Computed values

We ran r²SCAN on orthorhombic AsO$_{4}$Sb (Pnma, No. 62) and found that its mean atomic volume is 15.4 Å³ per atom. When AsO4Sb (P21/m) is measured, the volume is 14.65 Å³/atom (diffraction).
We ran HSE06+D3 on LiYSnBr6 (P312) and found that its calculated energy gap is 3.80 eV.
We ran r²SCAN+rVV10 on orthorhombic BrCl$_{2}$GeK (Pnma, No. 62) and found that its calculated direct band gap is 3.49 eV.
We ran r²SCAN on orthorhombic O$_{4}$TiZr (Pca2$_{1}$, No. 29) and found that its max. k_t² is 0.6 %, its maximum longitudinal piezoelectric strain coefficient is 6.3 pC/N, its e$_{33}$,max is 0.97 C/m2, its highest e$_{31}$,f of a substrate-clamped film is 1.77 C/m2, its maximum longitudinal piezoelectric voltage coefficient is 15.4 mV m/N and its highest thin-film figure of merit for energy harvesting (e31,f²/ε) is 7.8 GPa.
We ran r²SCAN+rVV10 on monoclinic Cl$_{3}$GeK (P2$_{1}$/m, No. 11) and found that its enthalpy of formation is -1.54 eV atom⁻¹.
When Pb2(HF2)(PF6)F2 (P-1) is calculated with r²SCAN+rVV10, the enthalpy of formation is -2.63 eV atom⁻¹.
When trigonal InMgSe$_{3}$Si (P-31m, No. 162) is calculated with r²SCAN+rVV10, the magnetic moment per atom is 0.00 μ_B/atom.
We ran r²SCAN+rVV10 on monoclinic K$_{2}$O$_{5}$S$_{2}$ (P2$_{1}$/m, No. 11) and found that its ρ$_{calc}$ is 2.43 g/cc, its energy relative to competing phases is 113 meV per atom and its cohesion energy is 4.20 eV atom⁻¹. Experiment gives it a density of 2.34 g/cm³ (K0_1 type).
We ran HSE06 on orthorhombic O$_{3}$Sb$_{2}$ (Iba2, No. 45) and found that its calculated direct band gap is 3.18 eV. Measurements on O3Sb2 (orthorhombic, Pccn) find an optical gap of 3.3 eV.
When ZrHgCd (F-43m) is calculated with r²SCAN, the mean atomic volume is 23.6 Å³ per atom.
When rhombohedral BeF$_{6}$Ge (R-3, No. 148) is calculated with r²SCAN+U, the enthalpy of formation is -2.88 eV atom⁻¹.
We ran r²SCAN on Sc2Se3 (C2/m) and found that its enthalpy of formation is -1.97 eV atom⁻¹.
We ran HSE06 on rhombohedral HgO$_{4}$U (R-3m, No. 166) and found that its calculated direct band gap is 3.47 eV.
We ran r²SCAN+rVV10 on tetragonal CaInSe$_{2}$ (P4/nmm, No. 129) and found that its calculated energy gap is 0.00 eV.
When Y2Sc4TlPbC2 (I4/mmm) is calculated with r²SCAN, the magnetic moment per atom is 0.00 μ_B/atom.
When CeCl2F6 (P-1) is calculated with r²SCAN+rVV10, the enthalpy of formation is -2.36 eV atom⁻¹.
When tetragonal CuHg$_{2}$ (P4/mmm, No. 123) is calculated with r²SCAN+rVV10, from the optical spectrum, the intraband plasma energy ħω_p is 7.52 eV.
We ran PBEsol, harmonic on hexagonal BMo$_{3}$Sn$_{2}$Ti$_{3}$ (P-62m, No. 189) (element: Sn) and found that its lowest zone-centre optic phonon wavenumber calculated with PBEsol (negative when imaginary) is 109 1/cm, its GGA-PBEsol frequency of the top Gamma-point phonon excluding the LO shift is 585 1/cm, its lowest cell-doubling zone-boundary phonon frequency from PBEsol (imaginary frequencies given as negative) is 68 1/cm, its largest imaginary phonon frequency from PBEsol (shown as negative, 0 if none) is 0 1/cm, its maximum lattice vibrational frequency at the PBEsol level is 603 1/cm and its PBEsol mean phonon frequency ⟨ω⟩ is 232 1/cm.
We ran Boltzmann equation in PBEsol on trigonal Al$_{2}$O$_{6}$U (P-31m, No. 162) (temperature: 300) and found that its average phonon thermal conductivity at 300 K from Boltzmann transport with the PBEsol functional is 20.82 W m⁻¹ K⁻¹.
We ran phonons alone in PBEsol, at 300 K on tetragonal AlGeNa$_{4}$ (P4/nmm, No. 129) and found that its electron mean free path at 300 K is 22.4 nm.
We ran HSE06 on La2ZnO4 (Cmce) and found that its calculated energy gap is 3.28 eV.
We ran PBEsol on tetragonal Au$_{3}$Li (I4/mmm, No. 139) and found that its mean atomic volume is 16.0 Å³ per atom. In the lab, Au3Li (Pm-3m) shows a volume of 15.68 Å³/atom (diffraction).
When Cs3LiO (P63/mcm) is calculated with r²SCAN, the magnetic moment per atom is 0.00 μ_B/atom.
When orthorhombic BrClIRb (Pnma, No. 62) is calculated with HSE06, the calculated direct band gap is 3.20 eV and the calculated SOC-corrected band gap is 3.03 eV.
When arsenopyrite-type AsFeTe is calculated with r²SCAN, the ρ$_{calc}$ is 7.98 g/cc, the energy relative to competing phases is -4 meV per atom and the cohesion energy is 3.38 eV atom⁻¹. As measured, AsFeTe (P21/c) has a density of 7.98 g/cm³ (arsenopyrite type, 298 K, X-ray density).
We ran r²SCAN on Li2Ag (P-3m1) and found that its magnetic moment per atom is 0.00 μ_B/atom.
We ran anisotropic Eliashberg theory in r²SCAN on D022 HfGa3 (I4/mmm) and found that its superconducting transition temperature from anisotropic Eliashberg theory with the r2SCAN functional is 0.0 K.
We ran PBEsol on L12 YPt3 (Pm-3m) and found that its phonon contribution to the resistivity at T = 300 K along the best-conducting axis is 14.06 μΩ cm, its ratio of the largest to the smallest principal resistivity is 1.00, its phonon-limited electrical resistivity at 77 K from the Ziman formula is 2.69 μΩ cm, its temperature coefficient of resistivity (TCR) due to electron-phonon scattering at 300 K is 0.35 % per K, its electron mean free time in the Drude model at 300 K is 14.0 fs and its PBEsol plasma energy is 4.99 eV.
When hexagonal AuCaP (P6$_{3}$/mmc, No. 194) is calculated with r²SCAN, the magnetic moment per atom is 0.00 μ_B/atom.
We ran r²SCAN, for the best-conducting or the mean polarisation on hexagonal AsCaPt (P-6m2, No. 187) and found that its photon energy at which the imaginary part of the interband dielectric function reaches 1 (highest-conductivity polarization or polarization average) is 0.97 eV and its E$_{pl}$ of the lowest plasmon mode (best-conducting or average polarization) is 13.92 eV.
When hexagonal Hf$_{6}$NiSi$_{2}$ (P-62m, No. 189) is calculated with r²SCAN, from the optical spectrum, the intraband plasma energy ħω_p is 3.64 eV.
We ran r²SCAN on Ba2Pd2Ge (Fdd2) and found that its localised surface plasmon Q factor (−ε$_{1}$/ε$_{2}$) for 633 nm light is 0.28, its reflectivity at 633 nm is 57 %, its T$_{vis}$ (daylight, 10 nm thick film) is 36 %, its polarization-dependent reflectance difference (633 nm) is 16 points, its mean imaginary relative permittivity ε″ due to interband transitions in the 800–2500 nm range is 27.9 and its volume-normalized absorption cross-section of a small spherical particle in water, averaged over λ = 700–1350 nm is 4.1 μm² per μm³.